Simulation summary

SOGGA11 run on orthorhombic Zr₄TiTaN₆ in No. 38 finished: calculated band gap Eg = 0.00 eV
r2SCAN+D3(BJ) run on monoclinic C₄H₄O₂ in No. 4, +1% biaxial strain parallel to (001) finished: average volume per atom = 9.9 A^3/atom; vs measured: unstrained C4H4O2 (P21): volume = 10.46 Å³/atom (154 K, diffraction)
r2SCAN run on tetragonal Fe₂NiPb in No. 123 finished: average volume per atom = 14.5 A^3/atom
LDA run on tetragonal PdAuSb₄ in No. 123 finished: heat of formation = -0.06 eV per atom